Simulation summary

crystal & space group & case & experiment & method & remark & result \\
\hline
Ti3V2CN4 & R3m & - & - & PET-MAD-S 1.6 (machine-learned potential) & - & shear modulus (VRH average) 150.9 GPa; E_Hill 381.0 GPa; elastic tensor component C11 456.1 GPa; elastic tensor component C12 156.6 GPa; elastic tensor component C13 192.5 GPa; elastic tensor component C33 412.3 GPa \\
C5GePb4 & R3m, No. 160 & - & - & r2SCAN+rVV10 & doubtful: it includes the strain energy of another functional's geometry & enthalpy of formation 1.20 eV atom⁻¹ \\
C3Ge2Pb5 & R3m, No. 160 & - & - & PET-OMAD-S (machine-learned potential) & - & compression modulus 56 GPa \\
Fe2NiPt & Pmmm, No. 47 & - & - & vdW-DF-cx & - & enthalpy of formation -0.12 eV atom⁻¹ \\
CoFe2Ni & P4/mmm, No. 123 & - & - & MEAM (force field) & - & compression modulus 196 GPa \\
Pb2ZrTiO6 (lead zirconate titanate 50/50) & P4mm, No. 99 & - & - & PBEsol & - & lattice parameter a 3.994 Å; c 8.414 Å; ρ_calc 8.035 g cm⁻³; mean NN distance 2.066 Å \\
PdSi (palladium monosilicide) & P213, No. 198 & - & PdSi (Pnma): volume = 14.65 Å³/atom (diffraction) & PET-OMat-S (machine-learned potential) & - & V/N 14.5 A^3/atom \\
CoGeNiSi & P4mm, No. 99 & (100) plane strained biaxially by +3% & - & LDA & - & V/N 11.7 A^3/atom \\
PbSi3C & C2/m & at 2 GPa & - & rev-vdW-DF2 & - & maximum distance from C to its first-shell neighbors 1.557 Å; ΔV/V -3.476 % \\
PtSe10Sn4 & P-3m1, No. 164 & uniaxial strain ∥ [11-20]: +2% & - & r2SCAN+rVV10 & - & V/N 25.5 A^3/atom \\
GeMgO2 & C2/m, No. 12 & pressurized to 10 GPa & - & rev-vdW-DF2 & - & theoretical minimum direct band gap 2.739 eV \\
Ba2O6PbTi & Fm-3m, No. 225 & - & - & MACE-MPA-0 (machine-learned potential) & - & compression modulus 131 GPa \\